Computed values

When tetragonal AlAs₃In₂ [I-4m2] is calculated with PBE0@PBE, the calculated E_g^dir is 1.590 eV. We ran GW (G0W0 from LDA) on tetragonal Al₂PSb [P-4m2] (2 GPa) and found that its calculated E_g^dir is 1.020 eV. When half-Heusler NiSbY ((001) in-plane biaxial strain of +3.6%) is calculated with HSEsol, the calculated E_g^dir is 1.167 eV. When α-CaF₂ ((001) in-plane biaxial strain of +4.5%) is calculated with DFT (PBE), the calculated E_g^dir is 6.886 eV. Measurements on unstrained CaF2 (Fm-3m) find a smallest direct gap of 12.1 eV (far-UV reflectance).